First-principles data

## Hf4Se5Te3 (Cm), Cm order with 46% unlike pairs
optB88-vdW results
density of states within about 0.4 eV of the Fermi level: 0.161 states/eV per atom

## SbGa2AlN4 (Pm)
DFT (LDA) results
remark: doubtful: it includes the strain energy of another functional's geometry
formation energy: -0.51 eV/atom

## Ba4VOs2O12 (R-3m)
PBE+U results
formation energy: -2.49 eV/atom

## LiAuCu (Imma)
DFT (LDA) results
density of states within about 0.2 eV of the Fermi level: 0.297 states/eV per atom

## K3Cl2Br (I4/mmm), +1% strain applied along the [110] axis
DFT-PBEsol results
lattice constant a: 4.520 Å
lattice constant c: 19.02 Å
density: 2.292 g/cm³
mean distance to the nearest neighbour: 3.126 Å
shortest distance from Cl to its first shell of neighbours: 3.101 Å
longest distance from Cl to its first shell of neighbours: 3.214 Å

## Ti3Ta2VN6 (Amm2)
DFT-PBE results
formation energy: -1.31 eV/atom

## brookite TiO2
GFN1-xTB (tight binding) results
volume: 9.6 Å³/atom
experimental value: volume = 10.72 Å³/atom (diffraction)

## ordered Mg0.4Zn0.6S (R3m), -3% biaxial strain parallel to (0001)
PET-MAD-S 1.6+D3(BJ) (machine-learned potential) results
volume: 19.6 Å³/atom

## C40 CrSi2
PET-MAD-S 1.6 (machine-learned potential) results
lowest optical phonon at the zone centre (negative if imaginary): 206.0 cm⁻¹

## Mo2Al3 (I4/mmm)
PET-MAD-S 1.6 (machine-learned potential) results
formation energy: -0.12 eV/atom

## K2PbSiTe4 (C2/m), -0.75% biaxial strain in the (001) plane
DFT-PBE results
density of states within about 0.2 eV of the Fermi level: 0.507 states/eV per atom
energy relative to the unstrained cell: 0.597 meV/atom
mean in-plane stress, positive in tension: -0.344 GPa

## Pb3SnRu2O9 (P4/mmm), under biaxial strain of +4.5% in the (001) plane, other dimensions fixed
DFT-PBEsol results
mean distance to the nearest neighbour: 2.188 Å
shortest distance from O to its first shell of neighbours: 1.928 Å
longest distance from O to its first shell of neighbours: 2.081 Å